{"compound": "HgZn3Te4", "space_group": "P3m1", "method": "Stillinger-Weber (force field)", "shear modulus (Hill average) [GPa]": 18.53, "Young's modulus (Hill average) [GPa]": 49.42, "elastic constant C11 [GPa]": 78.79, "elastic constant C12 [GPa]": 38.47, "elastic constant C13 [GPa]": 34.13, "elastic constant C33 [GPa]": 74.86}
{"compound": "rutile GeO2", "system": "(110) biaxial strain, ε∥ = -2.25%, ε⊥ = 0", "method": "rigid-ion Morse (force field)", "energy relative to the unstrained cell [meV/atom]": 23.11, "mean in-plane stress, positive in tension [GPa]": -18.53}
{"compound": "Ag3Ca2", "space_group": "P-3m1", "method": "PET-MAD-S 1.6 (machine-learned potential)", "remark": "without LO-TO splitting", "highest zone-center phonon frequency [cm-1]": 184}
{"compound": "pyrite-type ZnO2", "method": "DFT-HSE06", "theoretical smallest direct gap [eV]": 4.630}
{"compound": "CuIrHf2", "space_group": "Fm-3m", "method": "DFT-PBEsol", "remark": "without LO-TO splitting", "highest zone-center phonon frequency [cm-1]": 144}
{"compound": "Be2KBO3F2", "space_group": "R32", "system": "-2.25% biaxial strain parallel to (10-10)", "method": "DFT-HSE06", "theoretical band gap [eV]": 8.27, "experiment": "unstrained Be2KBO3F2 (R32): optical gap = 9.7 eV (7 K, lowest)"}
{"compound": "Ta2Se", "space_group": "P4/nmm", "system": "under uniaxial strain of +1.6% in the [100] direction", "method": "HSE06+D3(BJ)", "theoretical band gap [eV]": 0.00, "experiment": "unstrained Ta2Se (P4/nmm): band gap = 0 eV (a metal, no gap)"}
{"compound": "TaSiTe", "space_group": "P4/nmm", "method": "HSE06+D3(BJ)", "density of states within about 0.4 eV of the Fermi level [states/eV per atom]": 0.366}
{"compound": "macedonite (TiPbO3)", "method": "DD-RSH-CAM", "theoretical smallest direct gap [eV]": 4.482}
{"compound": "chalcopyrite SnCdP2", "space_group": "I-42d", "method": "DFT-PBEsol", "volume [Å³/atom]": 25.1}
{"compound": "Cd2Cs", "space_group": "Imma", "method": "DFT-PBEsol", "elastic Debye temperature [K]": 114.1}
{"compound": "Al2At3", "space_group": "I4_1/amd", "method": "DFT-r2SCAN", "volume [Å³/atom]": 38.1}
{"compound": "Al2GaScN4", "space_group": "Cmmm", "system": "at 4 gigapascals", "method": "r²SCAN+rVV10", "volume [Å³/atom]": 9.2}
{"compound": "SnCu2S3", "space_group": "Cc", "system": "under uniaxial strain of +0.5% in the [001] direction", "method": "DFT-PBEsol", "lowest optical phonon at the zone centre (negative if imaginary) [cm⁻¹]": 55.94}
{"compound": "Sc2HfS4", "space_group": "Cmmm", "method": "DFT-PBEsol", "density of states within about 0.2 eV of the Fermi level [states/eV per atom]": 0.407, "shear modulus (Hill average) [GPa]": 55.39, "Young's modulus (Hill average) [GPa]": 135.5, "Poisson's ratio (Hill average)": 0.223, "longitudinal speed of sound in a polycrystal [km/s]": 5.589, "transverse speed of sound in a polycrystal [km/s]": 3.337}
{"compound": "CsRbLi2Zn2S4", "space_group": "C2", "method": "DFT-HSE06", "theoretical band gap [eV]": 3.82}